Hf3Os5Ga2 [R-3m] by r2SCAN -> mean atomic volume 15.8 A^3/atom
BaSrTi2Se6 [C2] by r2SCAN -> mean atomic volume 26.0 A^3/atom
Ba$_2$CoRuO$_6$ [C2/m, no. 12] by r2SCAN -> mean atomic volume 13.3 A^3/atom
Mn$_6$ZnGaC$_2$ [Fm$\bar{3}$m, no. 225] by PBE -> mean atomic volume 11.3 A^3/atom
Mn$_2$Ir [Cmcm, no. 63] by r2SCAN -> mean atomic volume 13.8 A^3/atom
Re$_3$SiAs$_6$ [Fmm2, no. 42] by r²SCAN+rVV10 -> mean atomic volume 16.4 A^3/atom
NaHf$_4$S$_8$ [F$\bar{4}$3m, no. 216] by PBE -> mean atomic volume 23.5 A^3/atom
Cr$_2$VO$_5$ [P$\bar{1}$, no. 2] by r²SCAN+U -> mean atomic volume 10.0 A^3/atom
RbSrF3 [Pnma] by r2SCAN -> mean atomic volume 20.1 A^3/atom
Cs$_2$CoO$_3$ [P$\bar{6}$m2, no. 187] by r²SCAN+U -> mean atomic volume 30.1 A^3/atom
Ba$_2$SrY$_4$O$_9$ [R3c, no. 161] by BEEF-vdW -> mean atomic volume 17.1 A^3/atom
PdBi [I4$_1$/a, no. 88] by r2SCAN -> mean atomic volume 21.5 A^3/atom; vs observed: PdBi (P63/mmc): volume = 22.04 Å³/atom (diffraction)
KB5C [P4mm] by PBE -> mean atomic volume 10.1 A^3/atom
CsAuS [Pmma] by r²SCAN+rVV10 -> mean atomic volume 32.5 A^3/atom
La2Mn3N4 [P-1] by r2SCAN -> mean atomic volume 14.8 A^3/atom
MoFe$_3$Si$_6$ [P$\bar{4}$c2, no. 116] by r2SCAN -> mean atomic volume 12.8 A^3/atom